Calculated properties

Mg4AuBi2Sb3 (Pm) / PBE / calculated bandgap energy 0.00 eV
CdZnSe2 (P3m1) / HSE06@PBE / calculated bandgap energy 1.52 eV; vs experiment: CdZnSe2 (alloy, F-43m): band gap = 2.1 eV (experimental value quoted from Adachi's 2009 compilation)